How well do first-principles methods describe YNi4B (P6/mmm)?

Band gap. In the lab it is 0 eV (a metal, no gap). Calculations give 0.00 eV with optB88-vdW, 0.00 eV with LAK, 0.00 eV with rev-vdW-DF2, 0.00 eV with TPSS, 0.00 eV with r²SCAN+rVV10, 0.00 eV with BLYP, 0.00 eV with DFT (r2SCAN), 0.00 eV with DFT-PBEsol, 0.00 eV with LDA (VWN), 0.00 eV with SCAN, 0.00 eV with DFT-PBE, 0.00 eV with vdW-DF2 and 0.00 eV with DFT (LDA).